Q: What does r²SCAN+rVV10 give for NbWS4 in Pm?
A: The density is 6.00 g/cm³, the energy above competing phases is 14 meV/atom, the cohesive energy is 5.64 eV/atom and the states at Fermi level is 0.36 per eV per atom.

Q: What does r2SCAN give for CuPt$_{2}$Tm in P4/mmm, #123?
A: The density is 16.03 g/cm³, the energy above competing phases is -12 meV/atom and the states at Fermi level is 0.14 per eV per atom.

Q: What does r2SCAN give for Cs$_{2}$O$_{12}$TiW$_{3}$ in R-3m, #166?
A: The theoretical band gap is 2.93 eV.
Measurements on CsTi0.5W1.5O6 (alloy, Fd-3m) find a band gap of 3.5 eV (diffuse reflectance).

Q: What does r2SCAN give for CuTa$_{2}$Te$_{4}$ in C2/m, #12?
A: The energy of formation is -0.28 eV/atom.

Q: What does r2SCAN give for LiO$_{8}$Pa$_{3}$ in Pm-3m, #221?
A: The energy of formation is -3.70 eV/atom.

Task: estimate the HSE06 result for Bi$_{3}$In$_{5}$S$_{12}$ in P-1, #2.
Answer: theoretical least direct gap 2.18 eV, theoretical band gap with spin-orbit coupling 1.97 eV, density 5.63 g/cm³ and energy above competing phases 16 meV/atom

Task: estimate the the study of a defect (r²SCAN+rVV10, along one configuration coordinate) result for Cu at the Zn position in SeTe$_{4}$Zn$_{5}$ in P3m1, #156.
Answer: width of the defect's emission band at half its height, at 300 K 0.25 eV and defect's Huang-Rhys factor 9.2

Task: estimate the HSE06 result for HgCrTeO6 in C2/c.
Answer: theoretical least direct gap 2.68 eV and theoretical band gap with spin-orbit coupling 2.62 eV

Task: estimate the r²SCAN+rVV10 result for BrHg$_{2}$I$_{3}$ in Cm, #8.
Answer: theoretical band gap 2.10 eV

Q: What does r2SCAN give for Ti3Co4Ga in P4/mmm?
A: The mean surface energy of the equilibrium shape is 2.36 J/m², the flatness of the equilibrium shape is 1.04, the elongation of the equilibrium shape is 1, the sphericity of the equilibrium shape is 0.94 and the formation energy of a 5 nm particle is -0.194 eV per atom.

Task: estimate the DD-RSH-CAM with spin-orbit coupling result for Zn5SeS4 in I-4m2.
Answer: theoretical excess of the least direct gap over the band gap by DD-RSH-CAM 0.00 eV

Task: estimate the r2SCAN result for MnTi$_{3}$ in Fm-3m, #225.
Answer: largest atomic moment 3.39 μB, magnetisation 0.22 T and size of the spin polarisation at Fermi level 74 %

Task: estimate the r²SCAN+rVV10 result for tetradymite-type Hf2PTe2 in R-3m.
Answer: density 8.64 g/cm³, energy above competing phases -7 meV/atom, cohesive energy 5.56 eV/atom and states at Fermi level 0.29 per eV per atom

Q: What does r²SCAN+rVV10 give for α-MoTe$_{2}$ (spin polarisation off)?
A: The density is 7.57 g/cm³ and the cohesive energy is 3.98 eV/atom.
As measured, MoTe2 (P63/mmc) has a cohesive energy of 4.05 eV per atom (heats of formation). As measured, MoTe2 (hexagonal, P63/mmc) has a density of 7.7 g/cm³ (298 K).

Q: What does r2SCAN give for Co$_{7}$Gd$_{2}$ in R-3m, #166?
A: The elongation of the equilibrium shape is 1, the flatness of the equilibrium shape is 1.06, the share of the equilibrium shape on its main form of face is 26 %, the mean surface energy of the equilibrium shape is 1.687 J/m², the formation energy of a 5 nm particle is 0.117 eV per atom and the sphericity of the equilibrium shape is 0.95.

Task: estimate the r²SCAN+U+rVV10 result for NiGeTeO6 in P-31c.
Answer: density 6.25 g/cm³ and energy above competing phases 20 meV/atom

Task: estimate the r²SCAN+rVV10 result for K2Cu2SnTe4 in Fmm2.
Answer: net moment 0.00 μB/atom

Q: What does r2SCAN give for Cu$_{2}$ScSi$_{2}$ in I4/mmm, #139?
A: The density is 5.23 g/cm³, the energy above competing phases is -35 meV/atom, the cohesive energy is 4.76 eV/atom and the states at Fermi level is 0.20 per eV per atom.

Q: What does r2SCAN give for Ag$_{2}$AlInSe$_{4}$ in I-4, #82?
A: The density is 5.31 g/cm³, the energy above competing phases is 1 meV/atom and the cohesive energy is 3.37 eV/atom.

Task: estimate the r2SCAN result for a (001)-oriented surface of Pd$_{4}$Si$_{4}$Sr in I4/m, #87 (remark: on (001), next to Pd and Si).
Answer: energy of H2's fragments side by side in r2SCAN 0.27 eV

Task: estimate the r2SCAN result for CsTl$_{4}$Zn in Immm, #71.
Answer: volume 35.4 Å³/atom

Q: What does r2SCAN give for Ta2Co in I4/mcm?
A: The energy of formation is -0.18 eV/atom.

Q: What does PBEsol ΔSCF, scaled to measurement give for La$_{2}$O$_{4}$ in C2/m, #12?
A: The estimated energy of Ce³⁺'s lowest 4f-5d absorption is 3.15 eV.

Q: What does r2SCAN give for Ba$_{6}$Ni$_{5}$O$_{15}$ in R32, #155 (remark: the magnetic order is undecided)?
A: The net moment is 0.08 μB/atom.